Computed values

crystal & symmetry & case & theory & remark & result & measured \\
\hline
wurtzite SnC & P63mc & (10-10) surface, 6.1 Å film, hydrogen-capped & PW91 & - & CBM depth below vacuum 2.11 eV & - \\
Al$_{2}$Se$_{3}$ & Cc & - & r2SCAN meta-GGA & - & unit cell dimension a 11.81 Å; lattice parameter b 6.773 Å; lattice constant c 7.388 Å & - \\
MnAuSb & F-43m & Ti substituting for Mn, 1 in 8 & PET-OMat-S (machine-learned potential) & not the ground state & ΔE$_{sub}$ -0.22 eV & - \\
PbI$_{2}$(001) surface & P4$_{2}$/mnm & 7.1 Å film & HSE06@PBE & - & theoretical energy band gap 2.25 eV & bulk PbI2 (P-3m1): band gap = 2.4 eV \\
InGaAlN$_{3}$(100) surface & P2$_{1}$ & 4.9 Å film & revPBE+D3(BJ) & - & CBM depth below vacuum 3.86 eV & - \\
NaPd$_{3}$O$_{4}$ & Pm-3n & Hf$_{Na}$, 1 in 4 & r2SCAN meta-GGA & - & DOS near E$_{F}$ (about ±0.4 eV) 0.201 states/eV per atom & - \\
KO$_{3}$Cl phase II(11-20) surface & - & 17.1 Å film & HSE06@PBE & - & theoretical minimum direct band gap 6.869 eV & bulk KO3Cl (P21/m): band gap = 8.0 eV (reflection and photoemission yield spectra) \\
Pt$_{2}$GeSi & - & (100)-cut slab, about 7 Å thick ({110} on the underlying tetragonal axes), with Ti for the outermost Ge & DFT-LDA & - & DOS near E$_{F}$ (about ±0.2 eV) 0.534 states/eV per atom & - \\
BaPbO3 & Imma & - & HSE06 hybrid DFT & - & theoretical energy band gap 0.51 eV & - \\
ScGe$_{2}$SbTe$_{5}$ & P3m1 & Sb$_{Ge}^{0}$ (site 1 of 2), 36-atom cell & DFT-LDA & - & theoretical largest eigenvalue gap in the neighborhood of the Fermi level 0.251 eV; theoretical gap between the highest occupied and lowest unoccupied levels 0.000 eV & - \\
Mo$_{3}$Al$_{3}$Si$_{2}$Ge & C2 & - & PET-OMat-S (machine-learned potential) & - & cell volume per atom 14.7 Å^3/atom & - \\
GeSi$_{2}$ & P3m1 & Li$_{i}^{0}$, 24-atom cell, Ge-rich & DFT-LDA & doubtful: it includes the strain energy of another functional's geometry & defect formation enthalpy ΔH$_{f}$ 0.22 eV & - \\
chalcopyrite CuBS$_{2}$ & - & - & DFT (PBEsol) & - & cell volume per atom 13.8 Å^3/atom & - \\
GeSi$_{2}$C$_{2}$Sn(010) surface & Cm & 5.2 Å film & r2SCAN meta-GGA & doubtful: it includes the strain energy of another functional's geometry & specific surface energy 1.50 J/m^2 & - \\
Mg2AgSn2 & I41/amd & (001) surface, 5.2 Å film & PET-OMat-S (machine-learned potential) & - & specific surface energy 0.64 J/m^2 & - \\
InCu3O2 & R-3m & (0001) surface, 13.0 Å film & DFT (PBEsol) & - & specific surface energy 0.09 J/m^2 & - \\
Na3TlTe3 & Pm-3m & - & r2SCAN meta-GGA & doubtful & DOS near E$_{F}$ (about ±0.4 eV) 0.432 states/eV per atom & - \\
Pb$_{3}$Sn$_{2}$SSe$_{4}$(11-20) surface & R3m & 8.5 Å film & HSE06 hybrid DFT & - & ionisation energy 4.77 eV & - \\
Li$_{4}$MgHg$_{2}$Ge(11-20) surface & R3m & 6.8 Å film & r²SCAN+SOC & doubtful & DOS near E$_{F}$ (about ±0.2 eV) 0.368 states/eV per atom & - \\
GaSb(110) surface & - & 17.1 Å film & DFT (PBEsol) & - & ionisation energy 4.49 eV & ionisation energy = 4.91 eV ((110) face) \\
MgZnSe$_{2}$ & P3m1 & Vac$_{Se}^{0}$ (next to 3 Mg and 1 Zn), 36-atom cell & PBE0@PBE & - & theoretical largest eigenvalue gap in the neighborhood of the Fermi level 3.420 eV; theoretical gap between the highest occupied and lowest unoccupied levels 3.420 eV & - \\
Cu$_{2}$CdO$_{4}$ & I4$_{1}$/amd & Vac$_{Cd}^{0}$, 28-atom cell, from the pure elements & PBE+D3(BJ) & doubtful: it includes the strain energy of another functional's geometry & defect formation enthalpy ΔH$_{f}$ 4.50 eV & - \\
MgZn2O3 & P3m1 & F substituting for O (next to 3 Mg and 1 Zn), 1 in 12 & r2SCAN meta-GGA & - & unit cell dimension a 3.256 Å; lattice constant c 7.950 Å; ⟨d⟩ from the doped site to its 4 NNs 2.156 Å; change in cell volume per atom 2.745 % & - \\
Bi$_{4}$Sb$_{2}$TeS$_{8}$ & - & 2D sheet & DFT (PBEsol) & - & m$_{e}$* 0.14 m_0 & - \\
LaNi2P2 & I4/mmm & - & DFT (PBE) & - & cell volume per atom 15.5 Å^3/atom & volume = 15.47 Å³/atom (diffraction) \\
Ba2ZrSnO6 & P4/mmm & - & DFT (PBE) & - & cell volume per atom 14.8 Å^3/atom & - \\
Co(001) surface & Fm-3m & 8.8 Å film & PW91 & doubtful: it includes the strain energy of another functional's geometry & specific surface energy 2.48 J/m^2 & Co (Fm-3m): mean surface energy = 2.282 J/m² (high temperature, near melting point) \\
orpiment (As2S3) & P21/c & sheet, 2 layers & HSE06@PBE & - & ionisation energy 6.44 eV & - \\
Co$_{3}$Ni$_{2}$Si$_{10}$ & C2/m & - & DFT-LDA & - & formation energy from the elements -0.59 eV per atom & - \\
Na$_{4}$OBr$_{2}$ & I4/mmm & F$_{O}$, 1 in 5 & DFT (PBE) & - & ΔE$_{sub}$ -0.80 eV & - \\
CsGaSe$_{3}$(010) surface & P2$_{1}$/c & 6.4 Å film & PBE0@PBE & - & CBM depth below vacuum 1.58 eV & - \\
CaZn2Sb2 & - & (10-11) film, about 14 Å thick & vdW-DF-cx & - & CBM depth below vacuum 3.46 eV & - \\